Calculated properties

Within HSE06 hybrid DFT, triclinic Cu3Ta2O8 [P-1, no. 2] (remark: without scattering by spins) is found to have an aa component of the lattice thermal conductivity tensor at room temperature (phonon Boltzmann equation, DFT-HSE06) of 8.35 W/(m·K), a phononic thermal conductivity κph parallel to the crystallographic b axis at room temperature from the BTE at the HSE06 level of 8.05 W/(m·K), a lattice thermal conductivity along the c axis at room temperature (BTE, HSE06) of 5.03 W/(m·K), an average isotopically pure lattice thermal conductivity at room temperature (BTE, HSE06) of 6.92 W/(m·K) and a HSE06 BTE lattice thermal conductivity κL in the best-conducting direction at room temperature of 9.08 W/(m·K). Within r2SCAN meta-GGA, B3 beryllium sulfide (remark: without LO-TO splitting) is found to have a top zone-centre optical mode of 560 1/cm. Within HSE06 hybrid DFT, chalcopyrite silver aluminum sulfide is found to have a calculated smallest direct gap of 3.17 eV. As measured, it has a band gap of 3.13 eV (single crystal, room-temperature gap). Within r2SCAN+rVV10, AgHg2AlS4 [I-4] is found to have an E_f of -0.54 eV atom⁻¹.